First-principles data

Sc4In3N7 in C2/m, oxygen-on-nitrogen substitution (site 3 of 4), on 1 of 14 sublattice sites
functional: SevenNet-0 (machine-learned potential)
substitutional energy: -2.3 eV

monoclinic gallium(III) selenide, germanium-on-gallium substitution (site 1 of 2), with 8.33% germanium
functional: r2SCAN
remark: doubtful: the moment doesn't fit the electron count, so bands are partly filled on this k-mesh
net spin magnetization integrated over the cell: 0.898 Bohr magnetons
maximum atom-resolved spin moment: 0.154 Bohr magnetons

In in Im-3m, (001) surface, 9.3 Å film
functional: r²SCAN+D4
vacuum work function: 4.0 eV
experiment: In (I4/mmm): work function 4 eV

indium monotelluride (InTe) in P-6m2, freestanding sheet, 2 layers thick
functional: PBEsol
theoretical minimum vertical band gap: 1.008 eV
experiment: InTe (P63/mmc): band gap 1.8 eV (film, 2 layers, scanning tunnelling spectroscopy)

Fe6PtPd in P4/mmm, ruthenium-on-iron substitution (next to 8 Fe and 4 Pt), with 16.7% ruthenium
functional: PBE
N(E) within ~0.4 eV of EF: 1.247 states/eV per atom
spin polarization near EF: -16.75 %
net spin magnetization integrated over the cell: 13.09 Bohr magnetons
maximum atom-resolved spin moment: 2.763 Bohr magnetons

HfZrSi2O8 in I-4m2, bismuth-on-silicon substitution (site 1 of 2), on 1 of 6 sublattice sites
functional: PBEsol
remark: doubtful
substitutional energy: 8.9 eV

CaMgCuS3 in P-62m
functional: PBE
E_form: -1.1 eV atom⁻¹

In5AlN6 in R3, C substituting for N (site 3 of 4), 1 in 12
functional: PBE
remark: doubtful: the moment doesn't fit the electron count, so bands are partly filled on this k-mesh
net spin magnetization integrated over the cell: 0.751 Bohr magnetons
maximum atom-resolved spin moment: 0.186 Bohr magnetons